DFT results

Task: estimate the PET-MAD-S 1.6 (machine-learned potential) result for CaLa2Zn3 (P4/mmm) (remark: without LO-TO splitting).
Answer: ω_max(Γ) 164 cm⁻¹

Task: estimate the N12 result for tetragonal Ga3P2Sb (I-4m2).
Answer: calculated min. direct gap 0.660 eV
In the lab, Ga3P2Sb (alloy, F-43m) shows a band gap of 1.65 eV (film).

Q: What does DFT (PBEsol) give for MgSnS3 (Pnma) (remark: doubtful)?
A: The electron band mass is 0.20 m₀.

Q: What does r2SCAN meta-GGA give for tetragonal Pt2CuAl (I4/mmm)?
A: The lowest optical phonon frequency at Γ (imaginary shown as negative) is 95.82 cm⁻¹.

Task: estimate the HSE12 result for orthorhombic LuNi4Sn (Cmmm).
Answer: volume per atom 14.7 A^3/atom
When LuNi4Sn (F-43m) is measured, the volume is 14.18 Å³/atom (diffraction).

Q: What does DFT (PBEsol) give for CsZnAs (P-6m2) (remark: without LO-TO splitting)?
A: The ω_max(Γ) is 233 cm⁻¹.

Q: What does DFT (PBEsol) give for rhombohedral LaBiTiAlO6 (R3)?
A: The E_form is -2.72 eV per atom.

Q: What does DFT (PBEsol) give for cubic TiV2Ru (F-43m)?
A: The lowest optical phonon frequency at Γ (imaginary shown as negative) is 221.6 cm⁻¹.

Task: estimate the DFT (PBEsol) result for K2BaSrI6 (C2/m).
Answer: E_form -1.82 eV per atom

Q: What does DFT (PBEsol) give for two-layer pseudowollastonite (CaSiO3) (under uniaxial strain of -1.2% in the [001] direction)?
A: The energy difference ΔE with respect to the unstrained lattice is 0.670 meV/atom and the uniaxial stress (tension positive) is -1.348 GPa.

Task: estimate the MACE-MPA-0 (machine-learned potential) result for La2Ni3Ge (P-6m2) (+0.5% biaxial strain in the (0001) plane).
Answer: energy difference ΔE with respect to the unstrained lattice 0.411 meV/atom and mean in-plane stress (negative in compression) 0.647 GPa

Task: estimate the MACE-MPA-0 (machine-learned potential) result for cubic Ba2TiSnO6 (Fm-3m).
Answer: volume per atom 13.8 A^3/atom

Task: estimate the DFT (PBEsol) result for monoclinic CrMo2Rh6Pt3 (C2/m).
Answer: Hill-averaged Poisson ratio 0.269, v_L (polycrystal) 5.882 km s⁻¹, aggregate shear-wave velocity V_S 3.308 km s⁻¹ and Debye temperature Θ_D from the average sound velocity 454.4 K

Task: estimate the r2SCAN meta-GGA result for WTa3 (Cmmm).
Answer: volume per atom 17.4 A^3/atom

Task: estimate the MACE-MPA-0 (machine-learned potential) result for trigonal In3Al3Sb2As4 (P3m1) (-3% equibiaxial strain in (11-20)).
Answer: energy difference ΔE with respect to the unstrained lattice 16.50 meV/atom and mean in-plane stress (negative in compression) -3.147 GPa

Q: What does DFT (PBEsol) give for orthorhombic Zr5Ir (Cmmm) (lattice fixed to that of Nb5Ir) (remark: without LO-TO splitting)?
A: The ω_max(Γ) is 239 cm⁻¹.